L12 FePd3 [Pm-3m] by PBEsol → volumetric mass density 11.13 g/cm3, mean distance to the closest neighbouring atom 2.704 Å, length of lattice vector a 3.824 Å, mean Pd-site bond distance (CN = 12) 2.704 Å; vs experiment: a = 3.84 Å (L1_2 (AuCu3 type))
ordered Sc0.75Al0.25N [Pm] by r²SCAN → volumetric mass density 3.595 g/cm3, mean distance to the closest neighbouring atom 2.031 Å, length of lattice vector a 4.493 Å, unit-cell edge length b 3.561 Å, c lattice constant 6.291 Å, conventional-cell β 90.04 degrees
Li2ClBr [P3m1] by PBEsol → volumetric mass density 2.370 g/cm3, mean distance to the closest neighbouring atom 2.405 Å, length of lattice vector a 4.033 Å, c lattice constant 6.429 Å, mean Li-site bond distance (CN = 4) 2.453 Å
Al2S2Te [I4_1md] by r²SCAN → volumetric mass density 3.178 g/cm3, mean distance to the closest neighbouring atom 2.336 Å, length of lattice vector a 7.104 Å, c lattice constant 10.17 Å, mean Al-site bond distance (CN = 4) 2.366 Å
SbSe2F [Amm2] by PBEsol → volumetric mass density 3.724 g/cm3, mean distance to the closest neighbouring atom 2.363 Å, length of lattice vector a 4.327 Å, unit-cell edge length b 9.638 Å, c lattice constant 12.78 Å, average distance from the Sb site to the atoms in its nearest-neighbour shell 2.429 Å
ordered Sb0.5As1.5Ga [Imm2] by PBE → volumetric mass density 5.173 g/cm3, mean distance to the closest neighbouring atom 2.553 Å, length of lattice vector a 4.051 Å, unit-cell edge length b 14.47 Å, c lattice constant 5.320 Å, mean Sb-site bond distance (CN = 4) 2.780 Å
Ti2RuFeO6 [R3] by PBE → volumetric mass density 5.525 g/cm3, mean distance to the closest neighbouring atom 1.955 Å, length of lattice vector a 5.040 Å, c lattice constant 14.29 Å, mean Ti-site bond distance (CN = 6) 2.026 Å
MoSeTe [P3m1] by rev-vdW-DF2 → volumetric mass density 7.342 g/cm3, mean distance to the closest neighbouring atom 2.619 Å, length of lattice vector a 3.391 Å, c lattice constant 6.872 Å, mean Mo-site bond distance (CN = 6) 2.655 Å
Al4CuIr [I422] by PBE → volumetric mass density 6.535 g/cm3, mean distance to the closest neighbouring atom 2.569 Å, length of lattice vector a 6.075 Å, c lattice constant 5.008 Å, mean Ir-site bond distance (CN = 10) 2.582 Å
Al6CoNiRu [P3m1] by PBEsol → volumetric mass density 4.585 g/cm3, mean distance to the closest neighbouring atom 2.436 Å, length of lattice vector a 4.013 Å, c lattice constant 9.881 Å, average distance from the Al site to the atoms in its nearest-neighbour shell 2.660 Å
Mo2Rh [Fm-3m] by PBEsol → volumetric mass density 9.444 g/cm3, mean distance to the closest neighbouring atom 2.563 Å, length of lattice vector a 5.919 Å, mean Rh-site bond distance (CN = 8) 2.563 Å
ordered CdS0.5Se0.5 [Pmn2_1] by PBEsol → volumetric mass density 5.268 g/cm3, mean distance to the closest neighbouring atom 2.551 Å, length of lattice vector a 4.214 Å, unit-cell edge length b 7.314 Å, c lattice constant 6.870 Å, mean Cd-site bond distance (CN = 4) 2.582 Å
ordered ScAl0.5Ga0.5O3 [Cm] by PBEsol → volumetric mass density 4.306 g/cm3, mean distance to the closest neighbouring atom 1.921 Å, length of lattice vector a 11.75 Å, unit-cell edge length b 3.051 Å, c lattice constant 6.354 Å, conventional-cell β 106.8 degrees
CdS [P6_3/mmc] by rev-vdW-DF2 → volumetric mass density 5.789 g/cm3, mean distance to the closest neighbouring atom 2.747 Å, length of lattice vector a 3.850 Å, c lattice constant 6.455 Å, mean Cd-site bond distance (CN = 6) 2.747 Å; vs experiment: CdS (P63mc): density 4.87 g/cm³
rock-salt NSc by PBEsol → volumetric mass density 4.378 g/cm3, mean distance to the closest neighbouring atom 2.236 Å, length of lattice vector a 4.473 Å, mean Sc-site bond distance (CN = 6) 2.236 Å; vs experiment: density 4.21 g/cm³ (B1), a = 4.44 Å (diffraction)
AsGaInN [R3m] by PBE → volumetric mass density 5.778 g/cm3, mean distance to the closest neighbouring atom 2.156 Å, length of lattice vector a 3.809 Å, c lattice constant 18.76 Å, mean N-site bond distance (CN = 4) 2.207 Å
AgAlO8Te2 [P2/c] by r²SCAN → volumetric mass density 6.169 g/cm3, mean distance to the closest neighbouring atom 1.909 Å, length of lattice vector a 10.08 Å, unit-cell edge length b 5.536 Å, c lattice constant 5.008 Å, conventional-cell β 93.25 degrees
ZrMoN2 [P-3m1], P-3m1 order with 25% unlike pairs by r²SCAN → volumetric mass density 8.040 g/cm3, mean distance to the closest neighbouring atom 2.226 Å
ordered W0.5Mo0.5S3 [Cmmm] by PBE → volumetric mass density 3.488 g/cm3, mean distance to the closest neighbouring atom 2.318 Å, length of lattice vector a 9.117 Å, unit-cell edge length b 15.84 Å, c lattice constant 9.341 Å, mean S-site bond distance (CN = 2) 2.349 Å
Al3As4P4Sb5 [P1] by PBEsol → volumetric mass density 4.750 g/cm3, mean distance to the closest neighbouring atom 2.502 Å, length of lattice vector a 3.921 Å, unit-cell edge length b 8.192 Å, c lattice constant 13.12 Å, mean Sb-site bond distance (CN = 4) 2.819 Å
ordered PbS0.75Te0.25 [Cm], P1 ordering, 46% unlike pairs by PBE → volumetric mass density 7.355 g/cm3, mean distance to the closest neighbouring atom 2.913 Å, length of lattice vector a 15.35 Å, unit-cell edge length b 8.670 Å, c lattice constant 7.566 Å, conventional-cell β 109.2 degrees
wurtzite ZnS [P63mc] by PBE → volumetric mass density 4.005 g/cm3, mean distance to the closest neighbouring atom 2.357 Å, length of lattice vector a 3.846 Å, c lattice constant 6.307 Å, shortest interatomic distance involving Zn 2.357 Å; vs experiment: density 4.09 g/cm³ (wurtzite 2H, X-ray density), a = 3.82, c = 6.26 Å (hexagonal)
Hf2O8TaTi [Pmmm] by LDA → volumetric mass density 8.581 g/cm3, mean distance to the closest neighbouring atom 2.004 Å, length of lattice vector a 3.090 Å, unit-cell edge length b 6.653 Å, c lattice constant 6.719 Å, mean Ta-site bond distance (CN = 6) 2.006 Å
rock-salt SnTe [Fm-3m] by r²SCAN → volumetric mass density 6.327 g/cm3, mean distance to the closest neighbouring atom 3.185 Å, length of lattice vector a 6.371 Å, mean Sn-site bond distance (CN = 6) 3.185 Å; vs experiment: density 6.445 g/cm³ (single crystal, 300 K), a = 6.298 Å (cubic)